Calculated properties

compound & symmetry & functional & heat of formation [eV per atom] & measured \\
\hline
rutile FeO$_{2}$ & - & r2SCAN+U & -1.27 & - \\
La2NiCu3Si4 & P-4m2 & r²SCAN & -0.65 & - \\
Lu3Pd8Sb4 & Fm-3m & r²SCAN & -0.83 & - \\
1T-SiTe$_{2}$ & - & r2SCAN+rVV10 & 0.04 & - \\
KNbTe$_{2}$ & No. 11 & r2SCAN+rVV10 & -0.78 & - \\
AsLiMg & No. 119 & r²SCAN & -0.87 & - \\
Ga5Al3Se12 & R3m & r2SCAN+rVV10 & -0.78 & - \\
Al$_{7}$B$_{8}$BeFO$_{27}$Sr$_{4}$ & No. 146 & r²SCAN & -3.06 & - \\
Cs$_{3}$IS$_{4}$SiSr & No. 4 & r²SCAN & -1.58 & - \\
trigonal BaSi$_{2}$ & No. 164 & optB86b-vdW & -0.43 & BaSi2 (Pnma): formation enthalpy = -140 kJ/mol, or -0.484 eV/atom (powder, Knudsen effusion vapour pressures) \\
CaO$_{8}$Sc$_{7}$ & No. 225 & r²SCAN & -3.11 & - \\
OSn$_{3}$Th$_{5}$ & No. 193 & r²SCAN & -1.13 & - \\
IrAlGe & P4mm & r²SCAN & -0.42 & - \\
Sr2WO5 & Pnma & r2SCANh & -2.94 & - \\
AgRhS$_{2}$ & No. 156 & r2SCAN+rVV10 & -0.40 & - \\
O$_{13}$Sc$_{6}$Ti$_{2}$ & No. 38 & LDA & -3.75 & - \\